Simulation summary

| Crystal | Symmetry | System | experiment | Functional | Volume [Å³ per atom] |
|---|---|---|---|---|---|
| CaCu<sub>5</sub> | P6/mmm, No. 191 | - | - | PET-OMat-S (machine-learned potential) | 15 |
| TiTaMoAl<sub>5</sub> | P4/mmm, No. 123 | - | - | r2SCAN+SOC | 16 |
| cubic InP | F-43m, No. 216 | at a pressure of 2 GPa | InP (F-43m) at ambient pressure: volume 25.41 Å³/atom (diffraction) | vdW-DF-cx | 25 |
| zinc-blende HgS | - | - | volume 25.05 Å³/atom (diffraction) | Stillinger-Weber (force field) | 25 |
| ZnO | F-43m, No. 216 | at a pressure of 5 GPa | ZnO (P63mc) at ambient pressure: volume 11.80 Å³/atom (diffraction) | GGA-PBEsol | 11 |
| rock-salt BaTe | Fm-3m, No. 225 | biaxially strained by -1% in the (110) plane | unstrained BaTe (Fm-3m): volume 42.62 Å³/atom (diffraction) | PET-OMat-S+D3(BJ) (machine-learned potential) | 42 |
| AlB2-type TaB2 | P6/mmm | - | volume 8.98 Å³/atom (diffraction) | rSCAN | 9 |
| Hf3TaC4 | Pm-3m | - | - | PET-OMAD-S (machine-learned potential) | 12 |
| Os<sub>2</sub>Al<sub>3</sub> | I4/mmm, No. 139 | - | - | PET-MAD-S 1.6 (machine-learned potential) | 14 |
| Cu | Fm-3m, No. 225 | biaxially strained by +2.25% in the (001) plane | unstrained Cu (Fm-3m): volume 11.60 Å³/atom (diffraction) | RPBE | 12 |
| rutile-type OsO<sub>2</sub> | - | at a pressure of 10 GPa | OsO2 (P42/mnm) at ambient pressure: volume 10.75 Å³/atom (diffraction) | GGA-PBE | 10 |
| NiCuSn2 | P-3m1 | - | - | GGA-PBEsol | 17 |